Calculated properties

crystal  symmetry  case  method  remark  result  lab value
trigonal Te  No. 152  (0001) facet, thickness t = 4.0 Å  BLYP  doubtful: it includes the strain energy of another functional's geometry  γ_surf 0.35 J/m2  -
NaLiMgTe2  No. 8  -  DFT-PBEsol  -  atomic volume 27.5 Å^3/atom  -
HfGe2SiO8  No. 71  -  LAK  -  average electron effective mass 0.34 mₑ  -
Mg3Rh3Ge  R-3m  -  vdW-DF-cx  -  N(E) within ~0.4 eV of EF 0.226 states/eV per atom  -
α-ZrNI  -  -  HSE06+D3  -  computed band gap 2.21 eV  -
Ti5Mn4Fe  No. 123  -  DFT-PBEsol  -  atomic volume 12.7 Å^3/atom  -
CoNi3Cu2  No. 31  (100) facet, thickness t = 6.2 Å  HSE03  doubtful: it includes the strain energy of another functional's geometry  γ_surf 1.67 J/m2  -
Ga7AlSiAs7  No. 1  large pair separation  MACE-MPA-0 (machine-learned potential)  doubtful: the cells may differ in a second way, such as a distortion that only some of them made, so their differences needn't come from the stated change  binding energy Eb of the defect pair (negative for attraction) 0.167 eV  -
ScTeS  No. 63  Cl replacing Te, 1 out of 12  optB88-vdW  doubtful: it includes the strain energy of another functional's geometry  substitution energy E_sub -1.91 eV  -
Sr2ZrTaO6  No. 2  neutral O monovacancy (site 1 of 3), 30-atom supercell, referenced to the pure elements  SevenNet-l3i5 (machine-learned potential)  -  formation energy E_f 5.71 eV  -
Ru3Co  No. 187  neutral Ru monovacancy (next to 12 Ru), cobalt-rich, 36 atoms/cell  DFT-PBEsol  -  formation energy E_f 2.93 eV  -
4H-SnS2  -  Se replacing Sn, doped with 12.5% selenium  rVV10  -  computed widest band gap in the vicinity of the Fermi level 0.873 eV; computed E_gap (HOMO-LUMO) 0.873 eV  undoped SnS2 (4-layer polytype, P63mc): band gap 2.22 eV (optical absorption)